Simulation summary

Compound, Symmetry, Theory, Static dielectric constant κ, observed
GaInB2N4, P2/m, PBEsol, 15, -
LaOCl, P4/nmm, LDA, 14, "LaOCl (P4/nmm): static permittivity = 10.8 (nanostructure, along c)"